First-principles data

Compound  Space group  System  Theory  Result  measured
Fe1 Hf1 Ni1 O6 Ti1  R3, rhombohedral  -  DFT (PBE)  largest spin moment on one atom 3.460 μB  -
ZrTiO4  Pnc2  neutral Ti-on-Zr antisite, 24-atom cell  DFT (PBEsol)  calculated widest gap near the Fermi level 2.865 eV; calculated gap between filled and empty levels 2.865 eV  undoped ZrTiO4 (alloy, Pbcn): band gap 3.65 eV (diffuse reflectance at room temperature)
A15 Ti$_3$Ir  -  neutral titanium-site vacancy, 32-atom cell, Ir-rich  DFT (PBE)  formation energy 1.42 eV  -
Bi1 Ge1 Sc1 Te4  I$\bar{4}$m2, tetragonal  -  DFT-LDA  formation energy -0.41 eV per atom  -